Crystal & Space group & System & Theory & Atomic volume [Å³ per atom] & expt. \\
\hline
AlTe & Fm-3m & - & DFT (PBEsol) & 24.2 & - \\
CsNaMg$_{2}$P$_{2}$ & P4mm, No. 99 & - & DFT-LDA & 25.4 & - \\
Pb$_{3}$CdSnS$_{5}$ & R3m, No. 160 & +0.5% strain applied along the [0001] axis & DFT (PBEsol) & 24.0 & - \\
RhSn$_{2}$ & Fm$\bar{3}$m, No. 225 & (001) biaxial strain, ε = -1% & HISS & 20.5 & unstrained RhSn2 (I4/mcm): volume 19.37 Å³/atom (diffraction) \\